Simulation summary

With PET-OMAD-S (machine-learned potential), we obtain for orthorhombic lithium tetraselenophosphate [Pmn2₁, orthorhombic] an E_form of -0.75 eV per atom. In experiments on TiSi2 (Fddd), the formation enthalpy is -160 kJ/mol (mass spectrometry). Calculations on hexagonal titanium disilicide [P6₄22, hexagonal] with r²SCAN yield an E_form of -0.50 eV per atom. Calculations on cubic Ni₇Zn [Fm3̄m, cubic] with GGA-PBEsol yield an E_form of -0.07 eV per atom. With MS-B86bl, we obtain for tetragonal ordered Fe₂NiIn₀.₅Ga₀.₅ [P4̄m2, tetragonal] (remark: doubtful: it includes the strain energy of another functional's geometry) an E_form of -0.10 eV per atom. Calculations on tetragonal Sb₂InSn [P4/mmm, tetragonal] with r2SCAN+D3(BJ) yield an E_form of -0.03 eV per atom. Calculations on Mg2ZnGe2O7 [P-421m] with GGA-PBEsol yield an E_form of -1.85 eV per atom. Calculations on RuPdSi4 [R-3m] with r2SCAN+rVV10 (remark: doubtful: it includes the strain energy of another functional's geometry) yield an E_form of -0.25 eV per atom. Calculations on tetragonal LaOs₂In₂B [P4/mmm, tetragonal] with HSE06 (remark: doubtful: it includes the strain energy of another functional's geometry) yield an E_form of -0.31 eV per atom. With GGA-PBEsol, we obtain for monoclinic ordered AlP₀.₁₂₅As₀.₃₇₅Sb₀.₅ [C2, monoclinic] an E_form of -0.27 eV per atom. Calculations on trigonal zinc hexafluorozirconate [P3̄1c, trigonal] with SevenNet-0 (machine-learned potential) yield an E_form of -3.13 eV per atom. Calculations on HfTaS3Se [Cm] with PET-MAD-S 1.6 (machine-learned potential) (remark: doubtful: it includes the strain energy of another functional's geometry) yield an E_form of -1.41 eV per atom. With SOGGA, we obtain for cubic NdMg₂La [Fm3̄m, cubic] (remark: not the ground state) an E_form of 0.03 eV per atom. Calculations on trigonal InAsSSe₂ [P3m1, trigonal] with optB88-vdW (remark: doubtful: it includes the strain energy of another functional's geometry) yield an E_form of -0.38 eV per atom. Calculations on tetragonal Hf₃Co₄Ga [P4/mmm, tetragonal] with r²SCAN (remark: doubtful) yield an E_form of -0.40 eV per atom. Calculations on HfVSe2Te2 [Cm] with rVV10 yield an E_form of -0.70 eV per atom. Calculations on tetragonal Sc₄LiZnGa₂ [P4/mmm, tetragonal] with r2SCAN-L (remark: doubtful: it includes the strain energy of another functional's geometry) yield an E_form of -0.46 eV per atom. Calculations on tetragonal Sn₂ZnS₃ [I4/mmm, tetragonal] with rVV10 yield an E_form of -0.57 eV per atom. With LAK, we obtain for LiSe8 [Cm] (remark: doubtful: it includes the strain energy of another functional's geometry) an E_form of 0.00 eV per atom. As measured, Au3Cu (phase not stated) has a formation enthalpy of -16.1 kJ/mol, or -0.0417 eV/atom (298 K). Calculations on orthorhombic Au₃Cu [Pmmn, orthorhombic] with HSE06 (remark: doubtful: it includes the strain energy of another functional's geometry) yield an E_form of -0.03 eV per atom. Calculations on orthorhombic BaAgNiAl₅ [Imm2, orthorhombic] with PET-OMat-S (machine-learned potential) yield an E_form of -0.31 eV per atom. With r²SCAN, we obtain for trigonal In₃AlGa₂As₃Sb₃ [P31m, trigonal] an E_form of -0.32 eV per atom. With GGA-PBEsol, we obtain for monoclinic K₃CeAs₂S₈ [P2₁/c, monoclinic] an E_form of -0.89 eV per atom. In the lab, Ni2Ge (Pnma) shows a formation enthalpy of -110.1 kJ/mol, or -0.3804 eV/atom. With GGA-PBEsol, we obtain for hexagonal dinickel germanide [P6₃/mmc, hexagonal] an E_form of -0.34 eV per atom. Calculations on ZrGe5N8 [I-4] with GGA-PBEsol yield an E_form of -0.31 eV per atom. Calculations on Nb8Ni3Au [C2/m] with MACE-MPA-0 (machine-learned potential) yield an E_form of -0.08 eV per atom. With optB88-vdW, we obtain for tetragonal V₂CrCo₉ [P4/mmm, tetragonal] (remark: doubtful: it includes the strain energy of another functional's geometry) an E_form of -0.13 eV per atom. With GGA-PBEsol, we obtain for monoclinic PbTiGe₂O₇ [C2, monoclinic] an E_form of -2.02 eV per atom. With HSE06, we obtain for orthorhombic Mg₃Y₂Co₂ [Cmmm, orthorhombic] an E_form of 0.04 eV per atom. With r2SCAN+rVV10, we obtain for rhombohedral RhTeBr [R3m, rhombohedral] an E_form of -0.64 eV per atom. With HSE06, we obtain for trigonal RbLiPtF₆ [P3̄1m, trigonal] (remark: doubtful: it includes the strain energy of another functional's geometry) an E_form of -1.53 eV per atom. Calculations on monoclinic NiAl₂S₄ [C2/m, monoclinic] with GGA-PBEsol (remark: not the ground state; doubtful) yield an E_form of -0.83 eV per atom. With LAK, we obtain for rhombohedral Y₄Ti₃O₁₂ [R3̄, rhombohedral] (remark: doubtful: it includes the strain energy of another functional's geometry) an E_form of -3.69 eV per atom.